Simulation summary

Within GGA-PBEsol, InGa₅P₆ [P4̄m2] (remark: without LO-TO splitting) is found to have a maximum zone-center phonon frequency (no LO-TO splitting) of 377 cm⁻¹.
Sc3In2GaN6 [P3m1] (+3.38% shear strain between [1-100] and [0001]) was studied in r²SCAN (remark: without LO-TO splitting), where its maximum zone-center phonon frequency (no LO-TO splitting) equals 682 cm⁻¹.
Within HISS, BaZnSi [P6₃/mmc] (remark: without LO-TO splitting) is found to have a maximum zone-center phonon frequency (no LO-TO splitting) of 271 cm⁻¹.
Within GGA-PBEsol, CsCl-type FeV (ε_biax = -3% in the (001) plane, all other strains zero) (remark: without LO-TO splitting) is found to have a maximum zone-center phonon frequency (no LO-TO splitting) of 239 cm⁻¹.
SrTl [Pm3̄m] (with the lattice vectors of SrCd) was studied in SCAN (remark: without LO-TO splitting), where its maximum zone-center phonon frequency (no LO-TO splitting) equals 87 cm⁻¹.
Within r²SCAN, CuZnHgBO4 [I-4] (remark: without LO-TO splitting) is found to have a maximum zone-center phonon frequency (no LO-TO splitting) of 834 cm⁻¹.
CuSbS [Pmn2₁] was studied in HSE (remark: without LO-TO splitting), where its maximum zone-center phonon frequency (no LO-TO splitting) equals 315 cm⁻¹.
Within r²SCAN, TlPbGaF6 [P3] (remark: without LO-TO splitting) is found to have a maximum zone-center phonon frequency (no LO-TO splitting) of 524 cm⁻¹.
Within GGA-PBEsol, MgHg₆Te₇ [R3m] (+1.6% [0001] uniaxial strain) (remark: without LO-TO splitting) is found to have a maximum zone-center phonon frequency (no LO-TO splitting) of 249 cm⁻¹.
AgInSe₂ (silver indium diselenide) [R3̄m] (-0.75% [11̄00] uniaxial strain) was studied in r²SCAN (remark: without LO-TO splitting), where its maximum zone-center phonon frequency (no LO-TO splitting) equals 176 cm⁻¹. Measurements on unstrained AgInSe2 (I-42d) find a highest zone-centre phonon of 219 cm⁻¹ (single crystal, polarised far-infrared reflectivity at room temperature).
Within GGA-PBEsol, TiPdRhGa [I4̄m2] (remark: without LO-TO splitting) is found to have a maximum zone-center phonon frequency (no LO-TO splitting) of 257 cm⁻¹.
Within CHGNet 0.3.0 (machine-learned potential), AlVO₄ (aluminium vanadate) [F4̄3m] (biaxially strained by +1% in the (001) plane) (remark: without LO-TO splitting) is found to have a maximum zone-center phonon frequency (no LO-TO splitting) of 962 cm⁻¹.